## BiS2 (C2/m)
HISS results
computed width of the largest electronic gap close to EF: 1.880 eV
computed electronic gap between occupied and empty levels: 1.880 eV
measured: optical gap = 1.1 eV (at an unstated temperature, by UV-Vis-NIR spectroscopy)

## Ca3Sn(10-10) slab (P63/m), thickness t = 12.4 Å
r²SCAN+D3(BJ) results
density of states within about 0.2 eV of the Fermi energy: 0.386 states/eV per atom

## In4PAs3 (Pmn21), (100) surface, 6.4 Å film
PET-MAD-S 1.6 (machine-learned potential) results
surface energy γ: 0.66 J/m²

## Sn3TeSe3 (P21/m), neutral selenium on the tellurium site, 28 atoms per supercell, pure elements as reference
hybrid DFT (HSE06) results
remark: doubtful: it includes the strain energy of another functional's geometry
formation energy: -0.33 eV

## SrPbZn2O2S2 (P3m1)
TASK results
remark: doubtful
directionally averaged hole effective mass (harmonic mean): 1.617 m₀

## TiCoP(001) slab (Pnma), thickness t = 6.8 Å
DFT-PBEsol results
surface energy γ: 2.97 J/m²

## CaPtAl, (100) slab, ~7 Å thick, outermost Al replaced by Sn
HISS+SOC results
density of states within about 0.2 eV of the Fermi energy: 0.301 states/eV per atom

## K2PtTeSe (C2/m)
PBE0 results
remark: doubtful: it includes the strain energy of another functional's geometry
alloy formation enthalpy from the Immm parent compounds K2PtTe2 and K2PtSe2: 16.30 meV/atom

## MnCo5Ga6(001) slab (Immm), thickness t = 6.0 Å
DFT-PBEsol results
magnetic moment per atom: 0.38 μB/atom

## Zr2Al3 (Fdd2), tungsten dopant on a zirconium site, 1 out of 12
hybrid DFT (HSE06) results
substitutional energy: 1.55 eV

## Cr2O3(010) slab (Immm), thickness t = 3.9 Å
PBEsol+DMFT results
remark: not the ground state
computed VBM–CBM gap: 1.84 eV
measured: bulk Cr2O3 (R-3c): band gap = 3.3 eV (crystalline)

## LuGaB2O6 (R-3)
DFT-PBEsol results
compression modulus: 178 GPa